DFT results

Calculations on RuNiGe2 in P21 (at 8 GPa) with DFT (LDA) yield a theoretical electronic band gap of 0.00 eV.

With HSE06@PBE, we obtain for beta-Si3N4 in No. 176 a theoretical electronic band gap of 5.72 eV. In experiments on Si3N4 (amorphous), the band gap is 5.0 eV (298 K).

With HSE06@PBE, we obtain for hexagonal ordered MoSe1.5Te0.5 in No. 187 (P3m1 order with 15% unlike pairs) a theoretical electronic band gap of 0.76 eV. When MoSe1.5Te0.5 (alloy, P63/mmc) is measured, the optical gap is 1.42 eV (1 layer, photoluminescence peak).

Calculations on a free-standing 2D crystal of GeSe (+3% biaxial strain in its plane) with DFT (PBE) yield a theoretical electronic band gap of 1.13 eV.

With revPBE, we obtain for zinc-blende GaN in F-43m a theoretical electronic band gap of 1.71 eV. In experiments on it, the band gap is 3.3 eV (zincblende, 0 K, direct).

Calculations on BaSrHf2O6 in P4/mmm (+0.8% biaxial strain in the (110) plane) with RPBE yield a theoretical electronic band gap of 3.57 eV.

With WC, we obtain for ilmenite-type LiNbO3 a theoretical electronic band gap of 3.84 eV. As measured, LiNbO3 (trigonal, R3c) has a band gap of 4.2 eV (single crystal).

With PBE0, we obtain for wurtzite GeC in No. 186 a theoretical electronic band gap of 3.93 eV.